First-principles data

iron diboride (FeB₂) in P6/mmm by LDA -> atomic volume 7 Å3/atom; vs lab value: volume 8.12 Å³/atom (diffraction)
CdHg2S2Se in R3m, -1.5% biaxial strain in the (0001) plane by HSE06 -> calculated band gap 0.6 eV
ordered Mg₀.₂₅Hg₀.₂₅Zn₀.₅Te in Amm2, biaxially strained by +2% in the (010) plane by HSE06 -> longest Mg–neighbour distance in the first coordination sphere 2.820 Å, strain component in the direction normal to (010) -1.488 %
TiNb₂Ba₃O₉ in P3̄m1 by r2SCAN -> mean density of states in a window of roughly ±0.4 eV centred on EF 0.239 states/eV per atom, Hill shear modulus 104.9 GPa, E_VRH 263.4 GPa, C11 317.6 GPa, C12 108.8 GPa, C13 112.2 GPa
AlPdCr₄S₈ in F4̄3m, UUDD spin arrangement by r2SCAN -> largest local magnetic moment (spin contribution) 2.751 μ_B, ΔE relative to the FM-initialised state 37.87 meV per Cr atom
SmAgTe2 in R-3m by rMS-RPBEl -> total magnetic moment per atom 1.3 μ_B/atom
Mg3Hg4Se7 in R3m, R3m order with 14% unlike pairs by HSE06 -> calculated band gap 0.5 eV
PdRh₂Cu₄Cr in P4̄m2 by r²SCAN-L -> calculated band gap 0.0 eV